DFT results

Compound	Symmetry	Case	experiment	Functional	Result
spinel CdIn2O4	-	-	volume = 13.75 Å³/atom (diffraction)	hybrid DFT (HSE06)	V/N 14 Å3/atom
CaCo2AsP	I4mm	-	-	DFT-PBEsol	electronic density of states near the Fermi level (within about 0.2 eV) 0.570 states/eV per atom; spin polarization P close to the Fermi level 28.43 %; maximum local spin moment 0.552 Bohr magnetons
Y2Co3RhB4C2	C222	-	-	DFT (LDA)	theoretical electronic band gap 0.0 eV
In3GaAs2Sb2	Pmm2	-	-	DFT (r2SCAN)	enthalpy of formation -0.3 eV per atom
La3CuZrS7	P6_3	-	-	hybrid DFT (HSE06)	theoretical electronic band gap 2.8 eV
Hg2Cd2S3Se	P4/mmm	in the Pb2Cd2S3Se lattice	-	DFT-PBEsol	electronic density of states near the Fermi level (within about 0.2 eV) 0.325 states/eV per atom
Wadsley–Roth Nb12WO33	-	+1% (100) biaxial strain	-	DFT (r2SCAN)	theoretical electronic band gap 2.4 eV
n = 2 Ruddlesden–Popper Ba3Hf2S7	-	shear strain of +3.6% between the [110] and [001] directions	-	B3LYP	theoretical min. direct gap 2.162 eV